Simulation summary

MACE-MPA-0 (machine-learned potential) run on Al4P3As (R-3m) finished: lowest optical phonon at the zone centre (negative if imaginary) = 87.25 cm⁻¹
HSE06 run on BaO3 (Aea2) finished: formation energy = -1.41 eV/atom
r²SCAN+D3(BJ) run on Cd3SnSeTe3 (R3m) (remark: doubtful) finished: electron effective mass = 0.24 m_e
HSE06 run on NiCo2Pt (P4/mmm) finished: formation energy = -0.36 eV/atom
PBEsol run on AlB3N3Sb (R3m) finished: formation energy = -0.27 eV/atom
HSE06 run on Pt3Ge2 (P-3m1) finished: volume = 16.9 Å³/atom [lab value: Pt3Ge2 (Pnma): volume 15.83 Å³/atom (diffraction)]
OFR2 run on Ca2PtAuN (P4/mmm), at the lattice parameters of Ca2NiAuN finished: density of states within about 0.2 eV of the Fermi level = 0.298 states/eV per atom
r²SCAN run on TaCo2B2 (I4/mmm) finished: volume = 9.5 Å³/atom
PBEsol run on HfMoSn2S8 (C2/m), +1.5% biaxial (010) strain at constant perpendicular cell length finished: lowest optical phonon at the zone centre (negative if imaginary) = -87.77 cm⁻¹
r²SCAN run on Gd3KNa2S6 (C2/m) (remark: without LO-TO splitting) finished: highest zone-center phonon = 273 cm-1
OFR2 run on HfIn2Sn (I-4m2) finished: volume = 21.9 Å³/atom
HSE06 run on Ta2TiSi3C6 (P3m1), +2.4% shear, axes [0001] and [11-20] finished: density of states within about 0.4 eV of the Fermi level = 0.244 states/eV per atom, energy relative to the unstrained cell = 1.030 meV/atom, shear stress = 1.326 GPa